At the OFR2 level, BaTaO3 (Pm-3m) shows a mean atomic volume of 13.6 A^3/atom.

According to r2SCAN meta-GGA, Mn2Co4AlGe (R-3m) has a ΔH_f of -0.35 eV/atom.

According to DFT-LDA, Zr5Mn4Ru (P4/mmm) (remark: doubtful) has a magnetization M of 0.18 Bohr magnetons per atom.

According to HSE06 hybrid DFT, a sheet of Ge2Bi2S5 (on the lattice of Ge2Bi2Se5) has an electron effective mass m* of 0.16 mₑ.

At the HSEsol level, Rb2O8IBr (I-4m2) shows a calculated minimum vertical band gap of 4.618 eV.

According to DFT (PBEsol), MgLaZn2In (C2) has a mean atomic volume of 22.0 A^3/atom.

At the HSE06+D3 level, C18H10F2N2 (P2_1/c) (remark: doubtful) shows an electron effective mass m* of 2.60 mₑ.

At the r2SCAN meta-GGA level, Sr2ZnO3 (P-3m1) (remark: doubtful) shows a harmonic mean of the directional hole effective masses of 1.193 mₑ.

According to DD-r²SCANH, BeAl2SiN4 (I-42m) has a calculated band gap of 5.60 eV.

At the r2SCAN meta-GGA level, ordered K2PtTe1.5Se0.5 (Cm) ((100) biaxial strain, ε = +1.6%) (remark: doubtful) shows an electron effective mass m* of 0.42 mₑ.

At the DFT (PBEsol) level, VMoCo8 (P4/m) (remark: without LO-TO splitting) shows a top zone-centre optical mode of 278 cm^-1.

As measured, unstrained YN (Fm-3m) has a smallest direct gap of 1.45 eV (powder, optical absorption edge). At the HSE06 hybrid DFT level, rock-salt yttrium(III) nitride (Fm-3m) (uniaxial strain ∥ [001]: +1%) shows a calculated minimum vertical band gap of 1.533 eV, an energy relative to the unstrained structure of 1.293 meV/atom and a longitudinal stress in uniaxial tension (+) or compression (−) of 2.797 GPa.

According to DFT-LDA, C18H12CuS12 (P-1) has a density of states within about 0.4 eV of the Fermi energy of 0.138 states/eV per atom.

According to HSE03, Cr3Si (Pm-3n) has a density of states within about 0.2 eV of the Fermi energy of 0.470 states/eV per atom.

According to MACE-MPA-0 (machine-learned potential), PtCu3Al (Imm2) (shear strain of +3.38% between the [001] and [100] directions) has an energy relative to the unstrained structure of 2.404 meV/atom and a σ_shear of 1.738 GPa.

At the r2SCAN meta-GGA level, NiAs-type niobium(II) sulfide (uniaxial strain ∥ [1-100]: +3%) shows a density of states within about 0.2 eV of the Fermi energy of 0.643 states/eV per atom, an average Fermi velocity of 5.429 10⁵ m/s, an energy relative to the unstrained structure of 7.201 meV/atom and a longitudinal stress in uniaxial tension (+) or compression (−) of 4.942 GPa.